Sr2NCl (R-3m): theory against experiment

Lattice constant c
- experiment: 20.898 Å (diffraction)
- calculated, PBEsol: 20.95 Å
- calculated, PBE: 21.33 Å
- calculated, r2SCAN: 21.1 Å

Volume
- experiment: 22.81 Å³/atom (diffraction)
- calculated, PET-OMAD-S (machine-learned potential): 22.34 Å³/atom
- calculated, PBE+D4: 23.04 Å³/atom
- calculated, PET-OMat-S (machine-learned potential): 23.57 Å³/atom
- calculated, PBEsol: 22.45 Å³/atom
- calculated, PET-OMat-S+D3(BJ) (machine-learned potential): 22.69 Å³/atom
- calculated, PBE+D3(BJ): 22.82 Å³/atom
- calculated, optB88-vdW: 23.02 Å³/atom
- calculated, r2SCAN: 23.03 Å³/atom
- calculated, LDA: 21.59 Å³/atom
- calculated, AM05: 22.81 Å³/atom
- calculated, SevenNet-0 (machine-learned potential): 23.64 Å³/atom
- calculated, vdW-DF2: 24.4 Å³/atom
- calculated, LAK: 23.45 Å³/atom
- calculated, PBE: 23.57 Å³/atom

Lattice constant a
- experiment: 3.889 Å (powder diffraction)
- calculated, PBE: 3.913 Å
- calculated, PBEsol: 3.853 Å
- calculated, r2SCAN: 3.889 Å